Calculated properties

cubic Mn3Ga (Fm-3m), +3% biaxial strain in the (111) plane by r²SCAN (remark: doubtful) => average volume per atom 15.4 A^3/atom
GeO2 (I41/amd, No. 141) by PET-OMAD-S+D3(BJ) (machine-learned potential) => average volume per atom 10.4 A^3/atom [measured: GeO2 (P42/mnm): volume 9.26 Å³/atom (diffraction)]
Ba2Sr4N3H3 (C2/m, No. 12), +0.5% biaxial strain in the (010) plane by HSE06 => average volume per atom 20.9 A^3/atom
L12 TiPd3 (Pm-3m), -2% biaxial strain in the (111) plane by optPBE-vdW => average volume per atom 14.8 A^3/atom [measured: unstrained TiPd3 (Pm-3m): volume 13.94 Å³/atom (diffraction)]
CaCrF6 (R-3, No. 148) by r²SCAN (remark: doubtful) => average volume per atom 14.3 A^3/atom [measured: volume 14.54 Å³/atom (diffraction)]
CaCoSb2 (P4/nmm, No. 129), at 6 GPa by PBEsol => average volume per atom 20.4 A^3/atom
Ru2NiCu2Al5 (Cm, No. 8) by HSE06 => average volume per atom 14.3 A^3/atom
Bi2Te3O10 (C2/c, No. 15) by PBEsol => average volume per atom 15.8 A^3/atom